Calculated properties

| compound | symmetry | experimental value | method | remark | result |
|---|---|---|---|---|---|
| monoclinic FrRbCuAgTe2 | C2/m | - | PBEsol | - | speed of sound (longitudinal, polycrystalline) 2.920 km s⁻¹; transverse wave speed cT in a polycrystalline solid 1.658 km s⁻¹; Debye temperature derived from elastic moduli 170.3 K |
| orthorhombic TiAuAl | Immm | - | PBEsol | - | speed of sound (longitudinal, polycrystalline) 4.872 km s⁻¹; transverse wave speed cT in a polycrystalline solid 2.527 km s⁻¹; Debye temperature derived from elastic moduli 334.8 K |
| CsZnAs | P4/nmm | - | PBEsol | doubtful: two programs disagree under PBEsol | speed of sound (longitudinal, polycrystalline) 2.733 km s⁻¹ |
| monoclinic Ca3VO4 | P2/c | - | PBEsol | - | speed of sound (longitudinal, polycrystalline) 7.869 km s⁻¹; transverse wave speed cT in a polycrystalline solid 4.646 km s⁻¹; Debye temperature derived from elastic moduli 665.2 K |
| monoclinic HfZrTi2Si2 | Cm | - | PBEsol | - | speed of sound (longitudinal, polycrystalline) 6.287 km s⁻¹; transverse wave speed cT in a polycrystalline solid 3.763 km s⁻¹; Debye temperature derived from elastic moduli 483.2 K |
| antiperovskite Y3AlC | - | - | PET-OMAD-S (machine-learned potential) | - | speed of sound (longitudinal, polycrystalline) 6.138 km s⁻¹; transverse wave speed cT in a polycrystalline solid 3.871 km s⁻¹; Debye temperature derived from elastic moduli 448.4 K |
| hexagonal Ti3FeIrGa3 | P-6 | - | HSE06 | - | speed of sound (longitudinal, polycrystalline) 5.689 km s⁻¹; transverse wave speed cT in a polycrystalline solid 3.135 km s⁻¹; Debye temperature derived from elastic moduli 422.8 K |
| cubic Ca3SiO5 | P-43m | - | MACE-MPA-0 (machine-learned potential) | - | speed of sound (longitudinal, polycrystalline) 7.152 km s⁻¹; transverse wave speed cT in a polycrystalline solid 3.653 km s⁻¹; Debye temperature derived from elastic moduli 505.6 K |
| ScTi5Ru2Al4 | I4mm | - | PBEsol | - | speed of sound (longitudinal, polycrystalline) 6.062 km s⁻¹; transverse wave speed cT in a polycrystalline solid 2.922 km s⁻¹; Debye temperature derived from elastic moduli 391.8 K |
| monoclinic Sn4GeSe6 | C2/m | - | PBEsol | - | speed of sound (longitudinal, polycrystalline) 3.516 km s⁻¹; transverse wave speed cT in a polycrystalline solid 1.864 km s⁻¹; Debye temperature derived from elastic moduli 209.7 K |
| Mg3Ga | Pm-3m | - | PET-OMAD-S (machine-learned potential) | - | speed of sound (longitudinal, polycrystalline) 4.822 km s⁻¹; transverse wave speed cT in a polycrystalline solid 2.678 km s⁻¹; Debye temperature derived from elastic moduli 326.9 K |
| cubic MgPtCu4 | F-43m | - | EAM (force field) | - | speed of sound (longitudinal, polycrystalline) 4.335 km s⁻¹; transverse wave speed cT in a polycrystalline solid 2.189 km s⁻¹; Debye temperature derived from elastic moduli 305.6 K |
| cubic TiMnCoSn | F-43m | - | PET-OMat-S (machine-learned potential) | - | speed of sound (longitudinal, polycrystalline) 5.912 km s⁻¹; transverse wave speed cT in a polycrystalline solid 3.425 km s⁻¹; Debye temperature derived from elastic moduli 469.6 K |
| orthorhombic NbMo4Si | Amm2 | - | PBEsol | - | speed of sound (longitudinal, polycrystalline) 6.145 km s⁻¹; transverse wave speed cT in a polycrystalline solid 2.885 km s⁻¹; Debye temperature derived from elastic moduli 391.0 K |
| Cu3AgSi2Se6 | P1 | - | PBEsol | - | speed of sound (longitudinal, polycrystalline) 4.397 km s⁻¹; transverse wave speed cT in a polycrystalline solid 2.182 km s⁻¹; Debye temperature derived from elastic moduli 263.8 K |
| cubic KNaBaSn | F-43m | - | PET-OMat-S (machine-learned potential) | - | speed of sound (longitudinal, polycrystalline) 2.815 km s⁻¹; transverse wave speed cT in a polycrystalline solid 1.536 km s⁻¹; Debye temperature derived from elastic moduli 153.4 K |
| monoclinic Y6Si3Te2S | C2/m | - | PBEsol | - | speed of sound (longitudinal, polycrystalline) 5.065 km s⁻¹; transverse wave speed cT in a polycrystalline solid 2.848 km s⁻¹; Debye temperature derived from elastic moduli 323.9 K |
| monoclinic Li2Tl2STe2Se | C2 | - | HSEsol | - | speed of sound (longitudinal, polycrystalline) 2.917 km s⁻¹; transverse wave speed cT in a polycrystalline solid 1.532 km s⁻¹; Debye temperature derived from elastic moduli 167.3 K |
| cubic NbRhCo4 | F-43m | - | PET-OMat-S (machine-learned potential) | - | speed of sound (longitudinal, polycrystalline) 5.681 km s⁻¹; transverse wave speed cT in a polycrystalline solid 2.978 km s⁻¹; Debye temperature derived from elastic moduli 428.1 K |
| orthorhombic MgCuAl | Imma | - | PBEsol | - | speed of sound (longitudinal, polycrystalline) 6.324 km s⁻¹; transverse wave speed cT in a polycrystalline solid 3.715 km s⁻¹; Debye temperature derived from elastic moduli 491.7 K |
| cubic AgBa2ReO6 | Fm-3m | - | MACE-MPA-0+D3(BJ) (machine-learned potential) | - | speed of sound (longitudinal, polycrystalline) 4.323 km s⁻¹; transverse wave speed cT in a polycrystalline solid 1.897 km s⁻¹; Debye temperature derived from elastic moduli 256.9 K |
| L21 ZrPd2In | - | Debye temperature 236 K (Heusler, ceramic, calorimetric, specific heat) | PET-OMAD-S (machine-learned potential) | - | speed of sound (longitudinal, polycrystalline) 4.367 km s⁻¹; transverse wave speed cT in a polycrystalline solid 1.905 km s⁻¹; Debye temperature derived from elastic moduli 247.1 K |
| cubic Mo6CuAl | Pm-3 | - | PBEsol | - | speed of sound (longitudinal, polycrystalline) 6.560 km s⁻¹; transverse wave speed cT in a polycrystalline solid 3.544 km s⁻¹; Debye temperature derived from elastic moduli 481.4 K |
| monoclinic GaAlB2P4 | Pm | - | PBEsol | - | speed of sound (longitudinal, polycrystalline) 8.104 km s⁻¹; transverse wave speed cT in a polycrystalline solid 4.860 km s⁻¹; Debye temperature derived from elastic moduli 639.0 K |
| BaRu2Sn | R-3m | - | PBEsol | - | speed of sound (longitudinal, polycrystalline) 3.980 km s⁻¹; transverse wave speed cT in a polycrystalline solid 1.921 km s⁻¹; Debye temperature derived from elastic moduli 217.6 K |
| cubic Mg6TiO8 | Fm-3m | - | rigid-ion Morse (force field) | - | speed of sound (longitudinal, polycrystalline) 8.523 km s⁻¹; transverse wave speed cT in a polycrystalline solid 4.887 km s⁻¹; Debye temperature derived from elastic moduli 741.9 K |
| orthorhombic InAl2Ga2As5 | Imm2 | - | PBEsol | - | speed of sound (longitudinal, polycrystalline) 4.956 km s⁻¹; transverse wave speed cT in a polycrystalline solid 2.808 km s⁻¹; Debye temperature derived from elastic moduli 323.5 K |
| cubic ZrCr2Mn | F-43m | - | MACE-MPA-0 (machine-learned potential) | - | speed of sound (longitudinal, polycrystalline) 5.058 km s⁻¹; transverse wave speed cT in a polycrystalline solid 2.377 km s⁻¹; Debye temperature derived from elastic moduli 329.7 K |
| monoclinic MgCd3S3Se | Cm | - | PBEsol | - | speed of sound (longitudinal, polycrystalline) 4.214 km s⁻¹; transverse wave speed cT in a polycrystalline solid 1.924 km s⁻¹; Debye temperature derived from elastic moduli 220.8 K |
| monoclinic Ag2Al2S3O | Pc | - | PBEsol | - | speed of sound (longitudinal, polycrystalline) 4.464 km s⁻¹; transverse wave speed cT in a polycrystalline solid 2.134 km s⁻¹; Debye temperature derived from elastic moduli 269.6 K |
| tetragonal FeAuNi | I4mm | - | PBEsol | - | speed of sound (longitudinal, polycrystalline) 4.526 km s⁻¹; transverse wave speed cT in a polycrystalline solid 2.161 km s⁻¹; Debye temperature derived from elastic moduli 307.6 K |
| cubic La3ScO | Pm-3m | - | PET-OMAD-S (machine-learned potential) | - | speed of sound (longitudinal, polycrystalline) 3.533 km s⁻¹; transverse wave speed cT in a polycrystalline solid 1.635 km s⁻¹; Debye temperature derived from elastic moduli 184.7 K |